r2SCAN gives SnPtZr6 (space group Pm-3) a volume of 21 Å³ per atom.
RPBE predicts that the (0001) surface of FeCo6 (space group R-3) (slab: large) has a DFT-RPBE adsorption energy E_ads of C of 2.12 eV, a DFT-RPBE adsorption energy E_ads of O of -0.11 eV and a ΔE_C* − ΔE_O* (RPBE) of 2.23 eV.
RPBE predicts that the (1 1 0) face of CuSr2N2 (space group I4/mmm) has a DFT-RPBE adsorption energy E_ads of H of -1.32 eV.
r2SCAN gives a Cl interstitial defect (Cl_i) in Pd4Ge (space group P-1) (remark: with one Pd atom pushed out of its site) a V(host + one Cl atom) − V(host) of 27.3 Å3.
r2SCAN gives AlTiCu2 (space group Fm-3m) a formation energy per atom of -0.3 eV per atom.
HSE06 gives monoclinic bismuth chromite a calculated minimum direct energy gap of 3.01 eV.
HSE06 (on a learned potential's structures, which DFT didn't relax again where its forces were small, with any size correction from that potential's own relaxations, and in HSE06's lattice) predicts that V4SnO12 (space group P2/c) (ion: Cu, by: interstitial, directions: 1) has a HSE06 diffusion barrier for interstitial copper along the most favourable path of 0.993 eV.
r2SCANh predicts that ordered Cd0.25Zn1.75Ta2O7 (space group C2) has a calculated minimum direct energy gap of 4.71 eV, a calculated E_gap with SO coupling of 4.70 eV, a ρ of 7.08 g/cm3 and an E_hull (compound itself excluded from the hull) of 96 meV/atom.
r2SCAN gives CaNi2Hg (space group Pmma) a formation energy per atom of -0.2 eV per atom.
r2SCAN predicts that Ag2CdGeTe2Se2 (space group C2) has a formation energy per atom of -0.3 eV per atom.
r2SCAN gives Ni8LaSrB2 (space group P6/mmm) a net magnetic moment μ of 0.0 μB/atom.
r2SCAN gives Al2AgY (space group R-3m) a net magnetic moment μ of 0.0 μB/atom.
r2SCAN predicts that the (1 0 0) face of HgSr2S3 (space group Fdd2) has a surface energy γ of 0.3 J m⁻².
r2SCAN predicts that Fe7Mn6 (space group C2/m) has a net magnetic moment μ of 0.0 μB/atom.
r2SCAN gives τ-Al3Co20B6 a volume of 10 Å³ per atom.
HSE06 predicts that Ho2Ti2O7 (space group Fd-3m) (remark: 4f levels left out) has a calculated minimum direct energy gap of 4.49 eV and a calculated E_gap with SO coupling of 4.48 eV.
HSE06 predicts that ZrSe5 (space group Cmcm) (remark: without spin-orbit coupling) has a calculated bandgap of 0.0 eV.
As measured, V3CAs (Cmcm) has a volume of 12.21 Å³/atom (diffraction). PBEsol predicts that V3CAs (space group Cmcm) (compare: mixture) has a volume calculated with the PBEsol functional of 11.73 Å³ per atom and an E_form at the PBEsol level of -0.596 eV per atom.
HSE06 gives AlB15Se16 (space group Cm) a calculated bandgap of 2.6 eV.
r2SCAN gives the (0 2 3) face of α-Ga5Fe6 a r²SCAN ΔE_ads(O) of -0.934 eV.
r2SCAN predicts that Al3Ir (space group P63/mmc) has a net magnetic moment μ of 0.0 μB/atom.
r2SCAN gives Ni5Mn3 (space group Cmmm) an elongation ratio of the Wulff shape of 1.003, an equilibrium morphology flatness of 1.03, a mean surface energy of the equilibrium morphology of 2.28 J m⁻², a formation energy at a particle size of 5 nm of -0.013 eV per atom and a sphericity of the Wulff shape of 0.95.
r2SCAN predicts that W7TeO24 (space group P1) has a ρ of 7.20 g/cm3, an E_hull (compound itself excluded from the hull) of 15 meV/atom and a cohesive energy of the solid of 6.07 eV per atom.
r2SCAN gives TiNb31N32 (space group Pm-3m) a formation energy per atom of -1.1 eV per atom.